Compound	Symmetry	Case	Method	Result	expt.
KNaBiS<sub>2</sub>	Pc, #7	-	r2SCAN+rVV10	volume 28.8 Å³/atom	-
K<sub>8</sub>Hg<sub>3</sub>CdTe<sub>4</sub>	P4mm, #99	treated as non-magnetic	r2SCAN+rVV10	volume 34.5 Å³/atom	-
MnB13C	Ima2	(110) surface	r2SCAN	work function 4.89 eV	-
CuAlO<sub>2</sub>	P6<sub>3</sub>/mmc, #194	-	r2SCAN	bulk modulus 188 GPa	CuAlO2 (R-3m): bulk modulus 200 GPa (high-pressure X-ray diffraction)